Computed values

Calculations on AlLiO2 in P-4m2 (temperature: 300, grain: 20) with Boltzmann equation in PET-MAD, on a structure that the potential relaxed and DFT didn't yield a fractional contribution of the wave-like channel to κph at room temperature from the BTE using a machine-learning potential (MLP) of 0.20 %, a Γ_4ph/Γ_total of heat-carrying modes (300 K, BTE, ML potential) of 4.3 %, a phonon mean free path at 50% cumulative lattice thermal conductivity at room temperature (BTE, machine-learning potential) of 59.0 nm, a κph(300 K) along a from Boltzmann transport with a machine-learned force field of 108.53 W/m·K, a κph,b (300 K, MLIP + BTE) of 108.53 W/m·K and a lattice contribution to the c-axis thermal conductivity at room temperature from Boltzmann transport theory with a machine learning potential (MLP) of 36.17 W/m·K. When AlLiO2 (P41212) is measured, the thermal conductivity is 13.5 W/(m K) (300 K, experimental value quoted from Ortiz et al.).